First-principles data

We ran DD-RSH-CAM on PbBi₂SnO₆ (R-3) and found that its calculated widest gap in the density of states around EF is 3.166 eV and its calculated gap between the highest occupied and lowest unoccupied levels is 3.166 eV. When a B dopant on a Ga site in wurtzite gallium phosphide (on 1 of 18 sublattice sites) is calculated with HSE06+SOC, the calculated widest gap in the density of states around EF is 2.116 eV and the calculated gap between the highest occupied and lowest unoccupied levels is 2.116 eV. In the lab, GaP (P63mc) shows a band gap of 2.19 eV (nanostructure, film, 10 K, photoluminescence excitation).